Calculated properties

DFT (PBEsol) predicts that orthorhombic Pb4S2SeTe (space group Fmm2, #42) has a crystal density of 7.463 g/cm³, a nearest-neighbor distance averaged over all atoms of 2.934 Å, a lattice parameter a of 7.391 Å, a length of lattice vector b of 9.430 Å, a cell parameter along the c axis of 14.04 Å and a first-shell ⟨d⟩ at the Pb site of 3.243 Å.
DFT (PBEsol) predicts that tetragonal NbO6Sr2Zr (space group P4/mmm, #123) has a crystal density of 5.612 g/cm³, a nearest-neighbor distance averaged over all atoms of 2.187 Å, a lattice parameter a of 4.068 Å, a cell parameter along the c axis of 8.141 Å and an average Nb-site bond length (6 nearest neighbors) of 2.020 Å.
DFT (PBEsol) predicts that hexagonal AuCuO2Rb6 (space group P-6m2, #187) has a crystal density of 4.010 g/cm³, a nearest-neighbor distance averaged over all atoms of 2.870 Å, a lattice parameter a of 7.487 Å, a cell parameter along the c axis of 6.869 Å and an average Rb-site bond length (2 nearest neighbors) of 2.651 Å.
PBE+D3(BJ) predicts that ZrS2 (space group P63/mmc) has a crystal density of 3.981 g/cm³, a nearest-neighbor distance averaged over all atoms of 2.576 Å, a lattice parameter a of 3.541 Å, a cell parameter along the c axis of 11.94 Å and a shortest Zr–X distance (X any atom) of 2.576 Å. When ZrS2 (hexagonal, P-3m1) is measured, the density is 3.82 g/cm³ (theoretical density).
DFT (PBE) predicts that monoclinic AgAu3S2 (space group C2/m, #12) has a crystal density of 9.155 g/cm³, a nearest-neighbor distance averaged over all atoms of 2.381 Å, a lattice parameter a of 16.91 Å, a length of lattice vector b of 4.481 Å, a cell parameter along the c axis of 7.811 Å and a conventional-cell β of 110.8 deg.
DFT (r2SCAN) predicts that orthorhombic Al6Cu5Pt (space group Pmmm, #47) has a crystal density of 7.061 g/cm³, a nearest-neighbor distance averaged over all atoms of 2.575 Å and an average Pt-site bond length (14 nearest neighbors) of 2.780 Å.
DFT (PBE) predicts that cubic Au (space group Im-3m, #229) (remark: doubtful) has a crystal density of 17.88 g/cm³ and a nearest-neighbor distance averaged over all atoms of 2.875 Å. When Au (native gold, Fm-3m) is measured, the density is 19.3 g/cm³.
DFT (PBE) gives trigonal AlAs2B (space group P3m1, #156) a crystal density of 4.201 g/cm³, a nearest-neighbor distance averaged over all atoms of 2.220 Å, a lattice parameter a of 3.698 Å, a cell parameter along the c axis of 12.53 Å and an average Al-site bond length (4 nearest neighbors) of 2.393 Å.
DFT (PBEsol) predicts that orthorhombic MgO3Sn2 (space group Cmc21, #36) has a crystal density of 5.057 g/cm³, a nearest-neighbor distance averaged over all atoms of 2.060 Å, a lattice parameter a of 3.328 Å, a length of lattice vector b of 21.09 Å, a cell parameter along the c axis of 5.795 Å and an average Sn-site bond length (4 nearest neighbors) of 2.334 Å.
DFT (PBE) gives rock-salt NZr (space group Fm-3m, #225) a crystal density of 7.255 g/cm³, a nearest-neighbor distance averaged over all atoms of 2.292 Å, a lattice parameter a of 4.584 Å and an average Zr-site bond length (6 nearest neighbors) of 2.292 Å. When it is measured, the density is 7.3 g/cm³ (rocksalt, X-ray density) and a = 4.578 Å.
DFT (PBE) gives cubic Ge3P4 (space group Fd-3m, #227) a crystal density of 4.088 g/cm³, a nearest-neighbor distance averaged over all atoms of 2.432 Å, a lattice parameter a of 10.36 Å and an average P-site bond length (4 nearest neighbors) of 2.475 Å.
DFT (PBEsol) predicts that FeCu (space group P4/mmm) has a crystal density of 8.803 g/cm³, a nearest-neighbor distance averaged over all atoms of 2.444 Å, a lattice parameter a of 2.444 Å, a cell parameter along the c axis of 11.31 Å and an average Fe-site bond length (12 nearest neighbors) of 2.528 Å.
DFT (PBEsol) predicts that tetragonal NbO4V (space group I-4m2, #119) has a crystal density of 4.802 g/cm³, a nearest-neighbor distance averaged over all atoms of 1.970 Å, a lattice parameter a of 3.857 Å, a cell parameter along the c axis of 9.662 Å and a shortest V–X distance (X any atom) of 1.973 Å.
DFT (LDA) predicts that tetragonal Ca2O6SnTa (space group P4/mmm, #123) has a crystal density of 6.286 g/cm³, a nearest-neighbor distance averaged over all atoms of 2.140 Å, a lattice parameter a of 5.631 Å, a cell parameter along the c axis of 3.964 Å and an average Ca-site bond length (12 nearest neighbors) of 2.811 Å.
DFT (LDA) gives monoclinic Hg4SSe3 (space group Cm, #8) a crystal density of 8.187 g/cm³, a nearest-neighbor distance averaged over all atoms of 2.578 Å, a lattice parameter a of 15.72 Å, a length of lattice vector b of 4.252 Å, a cell parameter along the c axis of 7.355 Å and a conventional-cell β of 117.9 deg.
DFT (PBE) gives orthorhombic O2SeZn3 (space group Imm2, #44) a crystal density of 5.550 g/cm³, a nearest-neighbor distance averaged over all atoms of 2.081 Å, a lattice parameter a of 3.539 Å, a length of lattice vector b of 10.62 Å, a cell parameter along the c axis of 4.889 Å and an average Se-site bond length (4 nearest neighbors) of 2.442 Å.
DFT (PBE) gives hexagonal close-packed Ta a crystal density of 16.03 g/cm³, a nearest-neighbor distance averaged over all atoms of 2.903 Å, a lattice parameter a of 2.903 Å, a cell parameter along the c axis of 5.137 Å and an average Ta-site bond length (12 nearest neighbors) of 2.985 Å. As measured, Ta (Im-3m) has a density of 16.6 g/cm³ (bulk).
DFT (LDA) predicts that CdHgZnTe3 (space group Imm2) has a crystal density of 6.756 g/cm³, a nearest-neighbor distance averaged over all atoms of 2.701 Å, a lattice parameter a of 4.447 Å, a length of lattice vector b of 4.455 Å, a cell parameter along the c axis of 18.89 Å and an average Te-site bond length (4 nearest neighbors) of 2.728 Å.
DFT (PBEsol) predicts that trigonal LiTe2Ti (space group P-3m1, #164) has a crystal density of 5.779 g/cm³, a nearest-neighbor distance averaged over all atoms of 2.799 Å, a lattice parameter a of 3.859 Å, a cell parameter along the c axis of 6.907 Å and an average Te-site bond length (6 nearest neighbors) of 2.819 Å.
DFT (PBEsol) predicts that orthorhombic As2FeV (space group Pmn21, #31) has a crystal density of 7.508 g/cm³, a nearest-neighbor distance averaged over all atoms of 2.385 Å, a lattice parameter a of 3.299 Å, a length of lattice vector b of 5.606 Å, a cell parameter along the c axis of 6.137 Å and an average Fe-site bond length (10 nearest neighbors) of 2.630 Å.
DFT (PBEsol) predicts that rhombohedral MgMnS2 (space group R3m, #160) (remark: not the ground state) has a crystal density of 2.728 g/cm³, a nearest-neighbor distance averaged over all atoms of 2.397 Å, a lattice parameter a of 3.968 Å, a cell parameter along the c axis of 19.19 Å and an average Mg-site bond length (4 nearest neighbors) of 2.438 Å.
DFT (PBE) gives tetragonal LaO3Sc (space group I4/mcm, #140) a crystal density of 5.745 g/cm³, a nearest-neighbor distance averaged over all atoms of 2.159 Å, a lattice parameter a of 5.731 Å, a cell parameter along the c axis of 8.163 Å and an average Sc-site bond length (6 nearest neighbors) of 2.089 Å. Measurements on LaO3Sc (perovskite, Pnma) find a density of 5.786 g/cm³ (from unit-cell volume).
DFT (PBE) predicts that AlScGaN3 (space group P3m1) has a crystal density of 5.120 g/cm³, a nearest-neighbor distance averaged over all atoms of 2.125 Å, a lattice parameter a of 3.051 Å, a cell parameter along the c axis of 7.392 Å and an average Al-site bond length (6 nearest neighbors) of 2.097 Å.
DFT (PBE) predicts that cubic HgO4S (space group F-43m, #216) has a crystal density of 3.185 g/cm³, a nearest-neighbor distance averaged over all atoms of 1.605 Å, a lattice parameter a of 8.521 Å and an average Hg-site bond length (4 nearest neighbors) of 2.204 Å. Experiment gives HgO4S (orthorhombic, Pmn21) a density of 6.47 g/cm³ (298 K).
DFT (PBE) predicts that 4H-SeZn (space group P63mc, #186) has a crystal density of 5.087 g/cm³, a nearest-neighbor distance averaged over all atoms of 2.482 Å, a lattice parameter a of 4.051 Å, a cell parameter along the c axis of 13.27 Å and an average Se-site bond length (4 nearest neighbors) of 2.483 Å. In experiments on SeZn (F-43m), the density is 5.27 g/cm³ (300 K).
rev-vdW-DF2 gives rhombohedral C4GePb5 (space group R3m, #160) a crystal density of 8.979 g/cm³, a nearest-neighbor distance averaged over all atoms of 2.356 Å, a lattice parameter a of 3.860 Å, a cell parameter along the c axis of 49.73 Å and a first-shell ⟨d⟩ at the Pb site of 2.340 Å.
DFT (PBE) gives orthorhombic Al8CaY (space group Cmmm, #65) a crystal density of 2.787 g/cm³, a nearest-neighbor distance averaged over all atoms of 2.719 Å, a lattice parameter a of 6.007 Å, a length of lattice vector b of 11.44 Å, a cell parameter along the c axis of 5.979 Å and an average Y-site bond length (16 nearest neighbors) of 3.405 Å.
DFT (PBEsol) predicts that rhombohedral SSeSnZn (space group R3m, #160) has a crystal density of 5.124 g/cm³, a nearest-neighbor distance averaged over all atoms of 2.510 Å, a lattice parameter a of 3.840 Å, a cell parameter along the c axis of 22.47 Å and an average Zn-site bond length (6 nearest neighbors) of 2.822 Å.
DFT (PBEsol) predicts that monoclinic AlGaSe3 (space group Cm, #8) has a crystal density of 5.037 g/cm³, a nearest-neighbor distance averaged over all atoms of 2.441 Å, a lattice parameter a of 16.07 Å, a length of lattice vector b of 3.808 Å, a cell parameter along the c axis of 7.386 Å and a conventional-cell β of 103.2 deg.
DFT (PBEsol) gives tetragonal BiGeS4Sb (space group I-4m2, #119) a crystal density of 5.452 g/cm³, a nearest-neighbor distance averaged over all atoms of 2.705 Å, a lattice parameter a of 5.486 Å, a cell parameter along the c axis of 10.76 Å and a first-shell ⟨d⟩ at the S site of 2.735 Å.
DFT (PBEsol) predicts that K2ZrWS6 (space group P4/mmm) has a crystal density of 3.969 g/cm³, a nearest-neighbor distance averaged over all atoms of 2.591 Å, a lattice parameter a of 4.855 Å, a cell parameter along the c axis of 9.686 Å and a first-shell ⟨d⟩ at the S site of 2.404 Å.
PBE+D3(BJ) gives hexagonal NbS4W (space group P-6m2, #187) a crystal density of 6.230 g/cm³, a nearest-neighbor distance averaged over all atoms of 2.435 Å, a lattice parameter a of 3.224 Å, a cell parameter along the c axis of 11.99 Å and an average Nb-site bond length (6 nearest neighbors) of 2.449 Å.